HSE06+D3(BJ) predicts that Ga2 S1 Se2 in Cm, #8 (-1.5% biaxial strain in the (100) plane) has an atomic volume of 21 Å³ per atom.
DFT (LDA) gives MgCd3S4 (magnesium cadmium sulfide) in C2/m, #12 an atomic volume of 19 Å³ per atom.
DFT (r2SCAN) predicts that Mo4GaC2As in P-6m2 has an atomic volume of 13 Å³ per atom.
rVV10 predicts that Ga7AlTe8 (gallium aluminum telluride) in P3m1, #156 has an atomic volume of 32 Å³ per atom.
hybrid DFT (HSE06) gives LuTaS4 in C2/c (+1% uniaxial strain along [001]) an atomic volume of 21 Å³ per atom.
PET-MAD-S 1.6 (machine-learned potential) predicts that Na2SrBiF in P4/mmm has an atomic volume of 24 Å³ per atom.
SevenNet-0 (machine-learned potential) gives cubic YOH in F-43m an atomic volume of 12 Å³ per atom.
DFT (r2SCAN) predicts that Cu3 P1 S4 in Pmn2_1, #31 (-1.5% biaxial strain in the (010) plane) has an atomic volume of 17 Å³ per atom. Measurements on unstrained Cu3 P1 S4 (Pmn21) find a volume of 17.52 Å³/atom (diffraction).
DFT (r2SCAN) gives intermetallic NbRu2 in P6_3/mmc, #194 an atomic volume of 15 Å³ per atom.
DFT (r2SCAN) gives Ag2 Ba1 Se2 Si1 Te2 in C2, #5 an atomic volume of 29 Å³ per atom.
DFT (r2SCAN) gives C1 Ge2 Si1 in P-4m2, #115 (+2.25% uniaxial strain along [110]) an atomic volume of 17 Å³ per atom.
DFT (PBEsol) predicts that intermetallic MnPd in Cmmm, #65 (remark: not the ground state) has an atomic volume of 14 Å³ per atom. In experiments on MnPd (P4/mmm), the volume is 14.84 Å³/atom (diffraction).